Task: estimate the PBEsol result for ScHfN2 (R-3m).
Answer: volume per atom 11.2 Å3/atom

Task: estimate the r2SCAN+rVV10 result for RbBa2O (Cmme).
Answer: volume per atom 58.5 Å3/atom

Q: What does r2SCAN give for Rb2V4O11 (P2)?
A: The volume per atom is 16.0 Å3/atom.

Q: What does HSE06 give for K2LuScS4 (P-3m1)?
A: The volume per atom is 24.0 Å3/atom.

Task: estimate the r2SCAN+rVV10 result for Au3Tl3P2 (R-3m).
Answer: volume per atom 24.6 Å3/atom

Task: estimate the r2SCAN result for Li3AsSe4 (I-42m).
Answer: volume per atom 23.9 Å3/atom

Q: What does r2SCAN give for NaAlSi2S6 (Cc)?
A: The volume per atom is 23.3 Å3/atom.

Task: estimate the r2SCAN result for LuHg2 (I4/mmm).
Answer: volume per atom 23.1 Å3/atom

Q: What does HSE06 give for KMgN (P4/nmm)?
A: The volume per atom is 16.1 Å3/atom.

Q: What does PBE0 give for Y2Ti2O7 (yttrium dititanate) (P21)?
A: The volume per atom is 11.6 Å3/atom.
In experiments on Y2Ti2O7 (Fd-3m), the volume is 11.70 Å³/atom (293 K, diffraction).

Q: What does r2SCAN+rVV10 give for SnCl3 (R3)?
A: The volume per atom is 28.5 Å3/atom.

Task: estimate the r2SCAN result for NaCuSb (F-43m).
Answer: volume per atom 21.1 Å3/atom

Q: What does r2SCAN give for Ba3CaBr8 (P-43m)?
A: The volume per atom is 37.0 Å3/atom.

Q: What does r2SCAN+rVV10 give for CsPdBr3 (C2/m)?
A: The volume per atom is 35.1 Å3/atom.

Q: What does r2SCAN give for TiNi2Si2 (I4/mmm)?
A: The volume per atom is 12.7 Å3/atom.

Task: estimate the r2SCAN result for Ba(N3)I (P21/m).
Answer: volume per atom 23.1 Å3/atom

Q: What does r2SCAN give for ThCoB (P4/nmm)?
A: The volume per atom is 16.3 Å3/atom.

Task: estimate the r2SCAN+rVV10 result for KBa2AgO4 (I4/mmm).
Answer: volume per atom 17.5 Å3/atom

Task: estimate the r2SCAN result for RbReSiN4 (P63).
Answer: volume per atom 17.4 Å3/atom

Task: estimate the r2SCAN+rVV10 result for ScAlCO (R-3m).
Answer: volume per atom 11.6 Å3/atom
Measurements on it find a volume of 11.55 Å³/atom (293 K, diffraction).

Q: What does r2SCAN give for LiTi2Al5 (P4/mmm)?
A: The volume per atom is 15.4 Å3/atom.

Task: estimate the r2SCAN result for RaAl2S4 (I422).
Answer: volume per atom 27.0 Å3/atom

Q: What does r2SCAN+rVV10 give for ThNCl (thorium nitride chloride) (P4/nmm)?
A: The volume per atom is 19.2 Å3/atom.

Task: estimate the r2SCAN result for Ag4TeSe3S4 (P1).
Answer: volume per atom 24.2 Å3/atom

Task: estimate the r2SCAN result for Ga5Si11As4 (R3m).
Answer: volume per atom 21.3 Å3/atom

Task: estimate the r2SCAN result for RhAsSe (P213).
Answer: volume per atom 17.7 Å3/atom

Q: What does r2SCAN give for Li2SrSi (Pmmn)?
A: The volume per atom is 22.7 Å3/atom.

Q: What does r2SCAN+rVV10 give for BaBr2 (Pbca)?
A: The volume per atom is 37.2 Å3/atom.
Measurements on BaBr2 (Pnma) find a volume of 33.90 Å³/atom (diffraction).

Q: What does r2SCAN give for CaLa3Ni2N2 (Amm2)?
A: The volume per atom is 20.1 Å3/atom.

Q: What does r2SCAN+rVV10 give for BaCu2SnSe4 (barium copper tin selenide) (Ama2)?
A: The volume per atom is 26.1 Å3/atom.
In the lab, it shows a volume of 26.37 Å³/atom (298 K, diffraction).

Task: estimate the r2SCAN result for YAgPb2 (P4/mmm).
Answer: volume per atom 25.3 Å3/atom

Q: What does r2SCAN give for LaNiP (P63/mmc)?
A: The volume per atom is 19.1 Å3/atom.